- W2GeSi3 (Amm2), -2.25% biaxial strain in the (001) plane: MACE-MPA-0 (machine-learned potential) mean atomic volume 13.4 Å3/atom
- MgCdSnGeO6 (R3), +2% uniaxial strain along [1-100], other dimensions held: RPBE electron band mass 0.23 m_0
- TiRuO3 (R3c): rSCAN (remark: doubtful: it includes the strain energy of another functional's geometry) formation energy -2.28 eV/atom
- AgAuS (Pnma): GGA-PBEsol formation energy 0.05 eV/atom
- ordered MoS0.25Se1.75 (P3m1), biaxial ε∥ = +1%, (0001) plane: HSE06@PBE calculated electronic band gap 1.01 eV
- gray As: PBEsol+D3(BJ) mean atomic volume 19.9 Å3/atom; vs experimental value: volume 21.53 Å³/atom (diffraction)
- GaN4Sc2Y (P4/mmm): LDA mean atomic volume 11.5 Å3/atom
- Cd3Pd3Sb2 (Pm), biaxial ε∥ = +2%, (010) plane: GGA-PBEsol DOS at EF 0.425 states/eV per atom, strain energy Es 2.875 meV/atom, average in-plane stress (tensile positive) 1.072 GPa
- CNSc2 (P4/mmm): r²SCAN+SOC density of states within about 0.2 eV of the Fermi energy 0.431 states/eV per atom, Fermi velocity averaged over the Fermi surface 5.337 10⁵ m/s
- Mo4Te3 (R-3m), +0.8% biaxial strain in the (0001) plane: GGA-PBE mean atomic volume 20.3 Å3/atom
- ordered Mg0.5Zn0.5O (P3m1): rigid-ion Morse (force field) relative energy vs. the R3m polymorph -21.87 meV/atom
- HfO6Si2 (C222): MACE-MPA-0 (machine-learned potential) formation energy -3.13 eV/atom
- ordered Cd0.5Zn0.5Se (P63mc): GGA-PBEsol (remark: without LO-TO splitting) highest-frequency Γ mode without LO–TO splitting 232 cm-1
- CGe3Si3Sn (Cm), uniaxial strain ∥ [001]: +2.4%, transverse dimensions constant: GFN1-xTB (tight binding) calculated electronic band gap 0.00 eV
- WSeTe (P-6m2): MS2 (remark: doubtful: it includes the strain energy of another functional's geometry) formation energy -0.31 eV/atom
- HgPb3S2Te2 (P4/mmm): GGA-PBE calculated electronic band gap 0.00 eV
- PbHg2ZnTe4 (Pmm2): HSE06@PBE calculated electronic band gap 0.62 eV
- BC2Li2 (I4/mmm): SevenNet-l3i5 (machine-learned potential) lowest zone-center optical phonon frequency (negative if imaginary) 178.2 cm-1
- LuBiAl2O6 (R3), -2.4% biaxial strain in the (0001) plane: PBEsol+D3 calculated Eg (direct) 3.156 eV
- quartz-type GeO2: LDA calculated Eg (direct) 3.361 eV; vs experimental value: band gap 6.6 eV (hexagonal, quartz type)
- YAlN2 (P3m1): GGA-PBE ε(0) 12.7
- AsCa3O8P (R3m), +3% strain applied along the [11-20] axis: GGA-PBE direction-averaged hole mass mh (harmonic mean) 2.708 m_0
- GeNa2S3 (Cmc21), in the unit cell of Ag2GeS3: GGA-PBEsol calculated Eg (direct) 1.988 eV
- AlZn (R-3m), biaxial ε∥ = +3%, (0001) plane: WC density of states within about 0.2 eV of the Fermi energy 0.323 states/eV per atom, Fermi velocity averaged over the Fermi surface 13.95 10⁵ m/s